At the DFT (LDA) level, a 2D sheet of PtTe (R-3m) (3 layers) shows an energy of cleavage of 0.67 J/m2.

At the DFT (LDA) level, Hg substituting for Ga in Li2IrGa (F-43m) (1 in 8) (remark: doubtful: it includes the strain energy of another functional's geometry) shows a substitutional energy of 1.15 eV.

According to DFT-PBE, the (11-20) face of ordered Cd0.5Zn0.5Se0.5Te0.5 (P3m1) (4.3 Å film) has a conduction band minimum below the vacuum level of 3.31 eV.

According to rVV10, Ta substituting for W (site 2 of 4) in W4Se5Te3 (Pm) (1 in 8) has a substitutional energy of -0.78 eV.

According to DFT-PBEsol, WAg (Pm-3m) has a calculated band gap E_g of 0.00 eV.

At the PET-OMat-S (machine-learned potential) level, Al3In3P3Sb2As (Pmm2) shows a V/N of 26.7 Å3/atom.

At the PBE+D3(BJ) level, a neutral interstitial O atom (O_{i}) in BiSb3Te6 (Cm) (30-atom cell) shows a largest atomic shift in the host crystal of 0.528 Å.

At the DFT-PBEsol level, ordered W0.5Mo0.5 (C2/m) shows a DOS near E_F (about ±0.4 eV) of 0.565 states/eV per atom.

According to HSE06@PBE, a sheet of WMo2S6 (Cm) (2 layers) (remark: doubtful) has a conduction band minimum below the vacuum level of 3.75 eV.

When In (I4/mmm) is measured, the mean surface energy is 0.63 J/m² (generally measured just below melting point). At the PBE+D3 level, the (110) face of bcc indium (13.5 Å film) (remark: doubtful: it includes the strain energy of another functional's geometry) shows a surface energy γ of 0.48 J/m2.

At the DFT-PBE level, WHfO4 (Pc) shows an average distance between Hf and its 7 nearest neighbours of 2.152 Å and an average distance between W and its 7 nearest neighbours of 2.093 Å.

According to DFT-PBE, ordered Ga1.5Al0.5O3 (R3) has a ρ of 5.656 g/cm³, a mean nearest-neighbour (NN) spacing of 1.927 Å, an a of 5.001 Å, a unit-cell edge length c of 13.51 Å and an average distance between Ga and its 6 nearest neighbours of 2.030 Å.

At the PW91 level, substitutional Zn on the Ni site (Zn_{Ni}) in Al3NiCo (R3m) (25% Zn) shows a DOS near E_F (about ±0.4 eV) of 0.712 states/eV per atom, a spin polarization near the Fermi level of -28.41 %, a net spin magnetization integrated over the cell of 4.265 μB and a highest spin moment of any atom of 1.216 μB.

At the DFT-PBEsol level, the (11-20) face of MnSiSb2 (P3m1) (4.0 Å film) shows a magnetic moment per atom of 1.23 μB/atom.

At the PBE0@PBE level, SnHfZn2O6 (R3) shows a calculated maximum gap around the Fermi energy of 5.309 eV and a calculated highest occupied to lowest unoccupied eigenvalue gap of 5.309 eV.

Experiment gives FeTaSb (F-43m) a band gap of 0.53 eV (room-temperature FTIR reflectance). At the rSCAN level, half-Heusler FeTaSb shows a calculated band gap E_g of 1.07 eV.

At the SevenNet-0 (machine-learned potential) level, IGZO (InGaZnO4) (R3m) shows a V/N of 12.2 Å3/atom.

According to PBE0+D3(BJ)-ATM, the (11-20) surface of Zn2SeS (P3m1) (5.8 Å film) has a VBM depth below vacuum of 7.01 eV.

Experimentally, Cs2SnI6 (Fm-3m) has a volume of 43.67 Å³/atom (293 K, diffraction). At the DFT-PBEsol level, vacancy-ordered double perovskite cesium tin(IV) iodide shows a V/N of 42.9 Å3/atom.

According to PET-OMAD-S (machine-learned potential), the (100) face of Pt2Mo-type Ni2V (Immm) (5.1 Å film) has a surface energy γ of 2.96 J/m2.

According to DFT-PBEsol, substitutional Fe on the Ru site (Fe_{Ru}) (next to 4 Ni, 6 Ru and 4 Ti) in NiRu5Ti4 (P4/mmm) (5% Fe) has a DOS near E_F (about ±0.4 eV) of 0.723 states/eV per atom, a spin polarization near the Fermi level of -18.54 %, a net spin magnetization integrated over the cell of 7.257 μB and a highest spin moment of any atom of 2.377 μB.

According to DFT-PBE, a neutral Mg vacancy (site 7 of 8) in Mg8S7Se (P3m1) (48-atom cell, from the pure elements) has a formation enthalpy of 6.02 eV.

At the DFT-PBE level, a sheet of GeSnI4 shows an a of 4.422 Å, a lattice constant b of 7.733 Å and a thickness between the outermost atoms of 3.654 Å.

According to DFT-PBE, the (11-20) face of ordered In0.5Ga0.5P0.5Sb0.5 (P3m1) (8.4 Å film) has a conduction band minimum below the vacuum level of 3.86 eV.